GGA-PBE predicts that LiNbO3-type zinc metastannate [R3c, #161] has an energy per atom referenced to the P2/c structure of -138.2 meV/atom. SevenNet-l3i5 (machine-learned potential) gives hexagonal Nb2Al3C4 [P6_3/mmc, #194] a polycrystalline shear modulus in the Voigt-Reuss-Hill approximation of 91.77 GPa, a VRH Young's modulus of 240.8 GPa, a stiffness matrix element C11 of 369.4 GPa, a stiffness matrix element C12 of 214.9 GPa, a stiffness matrix element C13 of 120.4 GPa and a stiffness matrix element C33 of 303.8 GPa. PET-OMAD-S (machine-learned potential) gives rhombohedral tetratantalum hafnium pentacarbide (HfTa4C5) [R-3m, #166] (+1% biaxial strain in the (0001) plane) a strain energy per atom of 3.236 meV/atom and an average in-plane normal stress (+ tensile, − compressive) of 4.609 GPa. PBE+D3(BJ) gives HfCl4 [P2/c] (+2% uniaxial strain along [100], other dimensions held) a theoretical E_g of 3.98 eV. GGA-PBE gives monoclinic SnC3O8 [C2, #5] a cell volume per atom of 9.9 Å^3/atom. MACE-MPA-0 (machine-learned potential) predicts that rhombohedral RuNiSi4 [R-3m, #166] has a stiffness matrix element C44 of 21.37 GPa, a Hill-averaged Poisson ratio of 0.443, a longitudinal acoustic velocity (polycrystalline average) of 5.830 km/s, a transverse sound velocity v_t of the polycrystalline aggregate of 1.861 km/s and a Debye temperature from elastic wave velocities of 259.4 K. r2SCAN+rVV10 predicts that SiC [P63/mmc] (at 8 GPa) has a cell volume per atom of 12.6 Å^3/atom. As measured, SiC (R3m) at ambient pressure has a volume of 10.33 Å³/atom (diffraction). PBE0@PBE gives Cs2S [P42/mnm] a theoretical direct band gap of 2.797 eV. GGA-PBEsol predicts that CuTlSe2 [I-42d] (-0.75% biaxial strain in the (001) plane) has a strain energy per atom of 0.550 meV/atom and an average in-plane normal stress (+ tensile, − compressive) of -0.430 GPa. PBEsol+D3(BJ) gives cubic perovskite potassium calcium fluoride a CBM effective mass of 0.55 m0. GGA-PBE predicts that orthorhombic Ti2W5 [Fmmm, #69] (+0.75% uniaxial strain along [001]) has a density of states within about 0.2 eV of the Fermi energy of 0.885 states/eV per atom. GGA-PBE gives hexagonal Hg2AsF [P-6m2, #187] (+1.5% biaxial strain in the (0001) plane) a theoretical E_g of 0.00 eV. r²SCAN gives a sheet of Sn3GeS8 (+2% uniaxial strain along a shortest lattice vector) a VBM depth below vacuum of 7.05 eV. LDA (VWN) gives tetragonal Mn3Co2Ni [P4/mmm, #123] (+1.6% biaxial strain in the (001) plane) a magnetization M of 2.12 μB/atom. GGA-PBEsol predicts that monoclinic Al2B3N5 [C2, #5] (-3% biaxial strain in the (001) plane) has a CBM effective mass of 0.39 m0. GGA-PBE gives cubic Si5C3 [P-43m, #215] (-1.5% biaxial strain in the (001) plane) a strain energy per atom of 5.869 meV/atom and an average in-plane normal stress (+ tensile, − compressive) of -4.740 GPa.